fluorite cadmium fluoride [Fm-3m, no. 225], at the r²SCAN equilibrium geometry by r²SCAN with spin-orbit coupling, by independent particles and with the shift to HSE06's gap, where absorption reaches 1 per μm (remark: by direct transitions alone, 0.77 eV above the indirect gap) -> calculated optical gap 5.98 eV [experiment: band gap 8.0 eV (approximate)]
Ba2ZnV2O8 [P21/c] by RPBE -> volume 16.8 Å³ per atom [experiment: volume 15.12 Å³/atom (diffraction)]
bcc cesium by r²SCAN+D4 -> lattice constant a 6.250 Å [experiment: a = 6.141 Å (bcc)]
FeTe2O5Br [P21/c, no. 14] by AM05 -> calculated least direct gap 0.86 eV
V2CAs [P63/mmc, no. 194] by vdW-DF3-opt2 -> net moment 0.00 μB per atom
Y-124 [Cmmm, no. 65] by r²SCAN+U -> spin moment of Cu 0.58 μB
Ba3MgSb2O9 [P63/mmc] by r²SCANh -> lattice constant a 5.845 Å, lattice constant c 14.416 Å [experiment: a = 5.844, c = 14.409 Å (diffraction)]
Pr2Te4O11 [C2/c] by GGA-PBEsol -> energy of formation -1.84 eV per atom
tetragonal potassium bifluoride by PBE0 (remark: without LO-TO splitting) -> top optical phonon 1368 cm⁻¹ [experiment: highest zone-centre phonon 1450 cm⁻¹ (infrared absorption between 90 and 293 K)]
defect chalcopyrite HgGa2Se4 [I-4] by r²SCAN+D3 -> volume 25.6 Å³ per atom
zinc disulfide [Pa-3, no. 205] by HSE06+D3 -> calculated least direct gap 2.77 eV
MoB-type tungsten monoboride by r²SCAN0 -> bulk modulus 386 GPa [experiment: bulk modulus 381 GPa (powder, radial X-ray diffraction in a diamond anvil cell to 36 GPa)]
gadolinium oxide [Ia-3, no. 206] by GGA-PBE -> energy of formation -3.46 eV per atom [experiment: formation enthalpy -1818 kJ/mol, or -3.7685 eV/atom]
thallium(I) sulfide [R3, no. 146] by B3LYP -> volume 40.4 Å³ per atom [experiment: volume 28.71 Å³/atom (diffraction)]
AgPdI3O9 [P-1, no. 2] by PBE+D3 -> lattice constant a 6.953 Å, lattice constant b 8.302 Å, lattice constant c 8.793 Å, cell angle α 63.23 degrees, cell angle β 74.21 degrees, cell angle γ 81.67 degrees
GdRh2Si2 [I4/mmm] by optB88-vdW -> spin moment of Gd 7.00 μB